Simulation summary

C$_6$H$_{12}$O$_6$Re$_2$S$_2$ (space group P$\bar{1}$, no. 2), at p = 4 GPa / r2SCAN+rVV10 / a: 5.710 Å / lattice parameter b: 6.915 Å / c lattice constant: 7.338 Å / ρ: 3.927 g/cm3 / nearest-neighbor distance averaged over all atoms: 1.294 Å / minimum first-shell distance around C: 1.083 Å [lab value: C6H12O6Re2S2 (P-1): a = 6.044, b = 7.345, c = 7.84 Å (single crystal, 173 K, single-crystal X-ray diffraction, on the paper's own axes)]
CaSbS$_3$ (space group R$\bar{3}$, no. 148) / rev-vdW-DF2 / volume per atom: 26.3 Å³/atom
Hf$_6$CuGa$_2$ (space group P$\bar{6}$2m, no. 189) / GGA-PBEsol / volume per atom: 19.0 Å³/atom
NaCl-type CeS / WC / B$_0$: 97 GPa [lab value: bulk modulus = 82 GPa (powder, isothermal, static compression)]
Al$_4$SnSiTe$_2$ (space group I$\bar{4}$, no. 82), in the Al$_4$SnSiSe$_2$ lattice / mBJ / direction-averaged hole mass m$_h$ (harmonic mean): 0.366 m_e
CdHg2ZnTe4 (space group R3m) / PET-MAD-S 1.6 (machine-learned potential) / volume per atom: 33.6 Å³/atom
Zr$_3$CN$_2$ (space group P$\bar{6}$m2, no. 187) / LAK (remark: doubtful: it includes the strain energy of another functional's geometry) / formation energy from the elements: -1.44 eV atom⁻¹
Ti2Rh2ZnGa (space group C2/m) / GGA-PBEsol / formation energy from the elements: -0.64 eV atom⁻¹
C4H6Te4 (space group P21/c) / r2SCAN+D3(BJ) / ρ: 4.426 g/cm3 / nearest-neighbor distance averaged over all atoms: 1.417 Å / a: 3.481 Å / lattice parameter b: 13.58 Å / c lattice constant: 9.032 Å / angle between the a and c axes of the conventional cell: 97.15 deg
Cd$_6$S$_2$SeTe$_3$ (space group Cm, no. 8) / r²SCAN / effective mass of electrons: 0.10 m_e
Mg2HgZnS4 (space group Cm), -1.5% biaxial strain in the (010) plane / HSE / calculated bandgap energy: 2.54 eV
Hf$_3$V$_4$N$_7$ (space group C2/m, no. 12) / r2SCAN+SOC / volume per atom: 10.2 Å³/atom
Mg$_3$Au$_2$Zn (space group Cmmm, no. 65), uniaxially strained by -1% along [010] / SevenNet-l3i5 (machine-learned potential) / E(ε) − E(0): 0.191 meV per atom / σ (uniaxial, tension positive): -0.349 GPa
Ti$_3$GeO (space group Cmcm, no. 63) / PBEsol+DMFT / maximum dynamically screened moment of a d shell in the paramagnetic state: 0.134 Bohr magnetons / largest instantaneous d-electron local moment: 1.621 Bohr magnetons / mass enhancement m*/m: 1.232
La$_2$RuFeSi$_4$ (space group Amm2, no. 38) / N12 / calculated bandgap energy: 0.00 eV
Pb$_3$Zn$_2$S$_2$Te$_3$ (space group Imm2, no. 44) / r²SCAN / ρ: 5.865 g/cm3 / nearest-neighbor distance averaged over all atoms: 2.719 Å / a: 4.409 Å / lattice parameter b: 4.415 Å / c lattice constant: 34.89 Å / avg. NN distance at the Pb site (4 neighbors): 3.026 Å
α-Fe$_2$O$_3$ (space group R$\bar{3}$c, no. 167), at p = 2.5 GPa / optB88-vdW+SOC (remark: doubtful: the result may owe much to the strain of another method's geometry) / density of states N(E) averaged over approximately E$_F$ ± 0.2 eV: 0.816 states/eV per atom / largest atomic spin magnetic moment: 0.929 Bohr magnetons / largest magnitude of the atomic orbital moment μ$_L$: 0.041 Bohr magnetons [lab value: Fe2O3 (α, corundum, R-3c) at ambient pressure: ordered moment = 5 μB (for Fe)]
MoCrSb$_4$ (space group Cm, no. 8), biaxial ε$_∥$ = +1.2%, (001) plane / PET-OMat-S (machine-learned potential) / volume per atom: 21.4 Å³/atom
Sr$_{10}$N$_4$SeS$_3$ (space group P1, no. 1) / SCAN (remark: doubtful: it includes the strain energy of another functional's geometry) / formation energy from the elements: -1.42 eV atom⁻¹
Fe$_3$Mn$_2$Pt$_4$Cu$_3$ (space group P2/m, no. 10) / HSE / density of states N(E) averaged over approximately E$_F$ ± 0.4 eV: 0.300 states/eV per atom / DOS spin polarization near E$_F$: -31.58 % / largest atomic spin magnetic moment: 4.153 Bohr magnetons
Cu$_4$TeSe$_5$ (space group I4/m, no. 87) / BEEF-vdW / formation energy from the elements: 0.02 eV atom⁻¹
CdZnTe$_2$ (space group R3m, no. 160), biaxial ε$_∥$ = -3%, (0001) plane / PET-OMat-S (machine-learned potential) / volume per atom: 31.5 Å³/atom
Cu3Au-type VPt$_3$, biaxial ε$_∥$ = +2%, (001) plane / LDA (VWN) / density of states N(E) averaged over approximately E$_F$ ± 0.2 eV: 1.114 states/eV per atom / DOS spin polarization near E$_F$: 74.29 % / largest atomic spin magnetic moment: 1.325 Bohr magnetons [lab value: unstrained VPt3 (phase not stated): ordered moment = 1 μB (for V, 1.7 K, atomically ordered)]
Rb$_2$Sc$_2$Bi$_2$Te (space group I4/mmm, no. 139) / PET-OMat-S (machine-learned potential) (remark: without LO-TO splitting) / maximum zone-center phonon frequency (no LO-TO splitting): 321 cm⁻¹
UZn₂P₂O₁₀ (space group C2/m) / GGA-PBEsol (remark: doubtful) / angle between the a and c axes of the conventional cell: 110.4 deg
V$_2$C (space group I4/mcm, no. 140) / GGA-PBEsol / volume per atom: 9.6 Å³/atom [lab value: V2C (Pbcn): volume = 10.99 Å³/atom (diffraction)]
In$_2$PAs (space group R$\bar{3}$m, no. 166) / optB88-vdW / formation energy from the elements: -0.09 eV atom⁻¹
Sr2Au6Pb (space group Fm-3m) / MS1 / volume per atom: 24.4 Å³/atom
Na$_3$CrH$_6$ (space group C2/m, no. 12), biaxial ε$_∥$ = -1%, (001) plane / SevenNet-l3i5 (machine-learned potential) / volume per atom: 11.4 Å³/atom
zircon-type ZrSiO$_4$, biaxial ε$_∥$ = -1%, (110) plane / LDA / calculated smallest direct gap: 4.859 eV
C6H3Br3 (space group C2/c) / HSE06+D3 / calculated bandgap energy: 4.36 eV
GaIn$_4$P$_2$As$_3$ (space group R3m, no. 160) / PET-OMat-S (machine-learned potential) / B$_0$: 54 GPa